Calculated properties

NbBiSb2Te6 (P-3m1) / r2SCAN+rVV10 / formation energy: -0.14 eV atom⁻¹
platinum selenide Pt2Se (P-4m2) / r2SCAN+rVV10 / formation energy: -0.17 eV atom⁻¹
NbFe2Rh3 (P4/nmm) / DFT (r2SCAN) / formation energy: -0.31 eV atom⁻¹
Bi4Tc3O12 (Aea2) / hybrid DFT (HSE06) / formation energy: -1.30 eV atom⁻¹
iron niobium telluride FeNbTe (F-43m) / r2SCAN+rVV10 / formation energy: 0.06 eV atom⁻¹
In2SiTe5 (P-1), NSP calculation / r2SCAN+rVV10 / formation energy: -0.24 eV atom⁻¹
Al6MgAs4Te4 (F-43m) / hybrid DFT (HSE06) / formation energy: -0.60 eV atom⁻¹
Cu5NbO4 (P4/n), no spin / DFT (r2SCAN) / formation energy: -0.97 eV atom⁻¹
strontium lutetium oxide Sr2Lu2O5 (P21/m) / DFT (r2SCAN) / formation energy: -3.43 eV atom⁻¹
MgSe (P-62m) / DFT (r2SCAN) / formation energy: -1.17 eV atom⁻¹; vs experiment: MgSe (Fm-3m): formation enthalpy -293 kJ/mol (powder, tabulated experimental enthalpy)
Cr3Tb3Ge2Te2 (P4mm) / DFT (r2SCAN) / formation energy: -0.77 eV atom⁻¹
K2NiF4-type MoSr2O4 / r2SCAN+rVV10 / formation energy: -2.81 eV atom⁻¹